Computed values

crystal; space group; system; theory; calculated band gap [eV]; lab value
PtPd2; Cmcm; -; r2SCAN-L; 0.00; -
Al5C3N; P63mc; +1.5% biaxial strain in the (10-10) plane; r2SCAN; 0.98; unstrained Al5C3N (alloy, P63/mmc): band gap 2.2 eV